Computed values

1. Mg2AuZn (space group Fm-3m, #225): r2SCAN meta-GGA lightness in the CIE L*a*b* color space 96, color coordinate a* 0.00, CIELAB yellow-blue coordinate b* 0.00, chroma C* 0.00
2. ThMgHg (space group P-62m): r2SCAN meta-GGA plasma frequency ωp 1.26 eV, vF,rms 2.90 ×10⁵ m/s, figure of merit ρ0λ 96.5 ×10⁻¹⁶ Ω m², smallest principal plasma frequency 1.19 eV, ħω_p (max) 1.38 eV, ρλ product along the best axis 80.7 ×10⁻¹⁶ Ω m²
3. CoPdAs (space group P4/nmm, #129): r2SCAN meta-GGA As 4p orbital occupancy per atom 3.6, band center ε_4p − EF of occupied As states -5.32 eV
4. Ta2FeNi9 (space group P4/mmm, #123): r2SCAN meta-GGA Vzz(Ta) 1.06 ×10²¹ V/m², (Vxx − Vyy)/Vzz at the Ta site 0.00, magnitude of the Ta quadrupole coupling constant 81.2 MHz, highest zero-field quadrupole resonance frequency of the Ta nuclei 17.4 MHz, Vzz(Fe) 1.10 ×10²¹ V/m², (Vxx − Vyy)/Vzz at the Fe site 0.00
5. La2Ni4GeP3 (space group P4mm, #99): r2SCAN meta-GGA (remark: metallic, and in good metals electrons carry most of the heat) bulk/shear modulus ratio 1.60, longitudinal sound velocity 5.26 km/s, transverse acoustic velocity 3.07 km/s, average acoustic velocity 3.41 km/s, T_Debye 403 K, minimum lattice thermal conductivity κ_min 1.0 W/mK; vs experiment: LaNi2P1.5Ge0.5 (alloy, I4/mmm): Debye temperature = 394 K (calorimetric, T^3 term of heat capacity)
6. LaCoSi3 (space group Cmmm, #65): r2SCAN meta-GGA atomic volume 17.9 Å³ per atom
7. CsPbBiCl6 (space group P312): r²SCAN+rVV10 conduction-band effective mass 0.94 m_e
8. C12H14N2S6 (space group P-1, #2): r²SCAN+rVV10 atomic volume 11.1 Å³ per atom; vs experiment: volume = 11.54 Å³/atom (150 K, diffraction)